When tetragonal HfIn₂Al in I4̄m2 is calculated with OFR2, the mean atomic volume is 20 A^3/atom. As measured, TiSe2 (P-3m1) has a volume of 21.60 Å³/atom (diffraction). When tetragonal TiSe₂ in P4₂/mnm is calculated with AM05, the mean atomic volume is 22 A^3/atom. We ran DFT-HSE06 on rhombohedral Pb₂SeTe in R3̄m (+3% biaxial strain in the (0001) plane) and found that its mean atomic volume is 33 A^3/atom. We ran PET-OMat-S (machine-learned potential) on cubic CrFeCoSn in F4̄3m and found that its mean atomic volume is 14 A^3/atom. When trigonal Cd₂ZnSe₂Te in P3m1 is calculated with DFT-PBEsol, the mean atomic volume is 28 A^3/atom. We ran DFT-r2SCAN on monoclinic Ca₂Al₄SeS₇ in Pm and found that its mean atomic volume is 22 A^3/atom. When tetragonal Pd₅GeP in P4/mmm is calculated with DFT-PBEsol, the mean atomic volume is 15 A^3/atom. When La5YAu4Ga2 in I4mm is calculated with DFT-PBEsol, the mean atomic volume is 25 A^3/atom. We ran optB88-vdW on trigonal SnSiSSe₃ in P3m1 and found that its mean atomic volume is 24 A^3/atom. We ran DFT-r2SCAN on W2Ni in I4/mcm and found that its mean atomic volume is 14 A^3/atom. We ran DFT-HSE06 on orthorhombic W₂Ta in Cmmm and found that its mean atomic volume is 16 A^3/atom. When monoclinic Sn₂TaNbO₇ in Cm (+3% uniaxial strain along [001]) is calculated with DFT-PBEsol, the mean atomic volume is 14 A^3/atom.